Formula & Symmetry & Case & measured & Theory & Remark & Result \\
\hline
BaCu$_6$As$_2$ & P4/mmm & - & - & AM05 & - & calculated band gap 0.00 eV \\
V$_2$Mn$_3$Au & P6$_3$/mmc & on the lattice of Nb2Mn3Au & - & AM05 & - & density of states within about 0.4 eV of the Fermi level 1.353 states/eV per atom \\
HfAg & P4/nmm & - & - & rSCAN & - & volume 19.2 Å³/atom \\
MoSn$_4$C$_5$ & P3m1 & - & - & optB88-vdW & - & density of states within about 0.2 eV of the Fermi level 0.339 states/eV per atom \\
LiNbRuSi & F$\bar{4}$3m & - & - & HSE & - & volume 13.4 Å³/atom \\
trilithium nitride & P6/mmm & -2% biaxial strain in the (0001) plane & unstrained Li3N (P6/mmm): band gap 2.2 eV (300 K) & GW (G₀W₀@PBE) & - & calculated band gap 1.79 eV \\
Pb$_5$Si$_4$C$_3$ & Pm & - & - & PET-OMat-S (machine-learned potential) & - & formation energy 0.68 eV/atom \\
MnFe3PdPt5 & Pmm2 & on the lattice of MnFe3PdNi5 & - & LDA & doubtful & density of states within about 0.2 eV of the Fermi level 1.107 states/eV per atom; spin polarisation near the Fermi level 4.89 %; largest spin moment on one atom 1.855 μB \\
Ca$_2$Cu$_2$AsSb & P$\bar{6}$m2 & - & - & GGA-PBEsol & - & density of states within about 0.4 eV of the Fermi level 0.224 states/eV per atom \\
manganous iodide & C2/m & - & MnI2 (P-3m1): band gap 4.4 eV (film, 1 layer, scanning tunnelling microscopy and spectroscopy) & optB86b-vdW & - & calculated band gap 1.19 eV \\
Ni$_8$B$_3$C & P422 & +2.4% biaxial strain in the (110) plane & - & r²SCAN & - & strain normal to the (110) plane -1.853 % \\
Pb$_5$Se$_4$Te & R3m & - & - & AM05 & doubtful: it includes the strain energy of another functional's geometry & formation energy -0.41 eV/atom \\
Ce$_2$CoRuSi$_2$ & P$\bar{4}$m2 & - & - & MACE-MPA-0 (machine-learned potential) & - & shear modulus (Hill average) 27.15 GPa; Young's modulus (Hill average) 71.94 GPa; elastic constant C11 133.4 GPa; elastic constant C12 58.50 GPa; elastic constant C13 40.33 GPa; elastic constant C33 89.34 GPa \\
HfVAg & P4/nmm & - & - & HSE & - & formation energy 0.01 eV/atom \\
Ge$_2$Si$_5$C & P3m1 & - & - & GGA-PBEsol & - & density of states within about 0.2 eV of the Fermi level 0.125 states/eV per atom \\
Zn$_2$Ga$_3$AlO$_8$ & R$\bar{3}$m & - & - & GGA-PBEsol & - & hole mass (harmonic mean over directions) 1.890 m_e \\
Li$_2$MgNi$_3$H$_9$ & P$\bar{3}$m1 & - & - & N12-SX & - & calculated band gap 0.00 eV \\
strontium aluminum niobate & Fm$\bar{3}$m & +3% biaxial strain in the (001) plane, other dimensions held & - & r²SCAN & - & energy relative to the unstrained cell 26.12 meV/atom; mean in-plane stress, positive in tension 10.88 GPa \\
NiRhPdGa & F$\bar{4}$3m & +2% biaxial strain in the (001) plane & - & WC & - & magnetic moment 0.20 μB/atom \\
TiNi$_4$Ga$_3$ & I4/mmm & - & - & BEEF-vdW & - & volume 12.7 Å³/atom \\
Ca$_5$Mg & C2/m & - & - & r²SCAN & - & bulk modulus 19 GPa \\
InAl$_{11}$O$_{17}$ & P6$_3$/mmc & -1% biaxial strain in the (10-10) plane & - & r²SCAN & - & energy relative to the unstrained cell 2.270 meV/atom; mean in-plane stress, positive in tension -3.445 GPa \\
Ta$_2$AgCo$_3$Ni$_2$ & Cmmm & - & - & mBEEF & doubtful: it includes the strain energy of another functional's geometry & formation energy -0.05 eV/atom \\
ZrTaPt$_8$ & Cmmm & - & - & EAM (force field) & without LO-TO splitting & highest zone-center phonon 208 cm-1 \\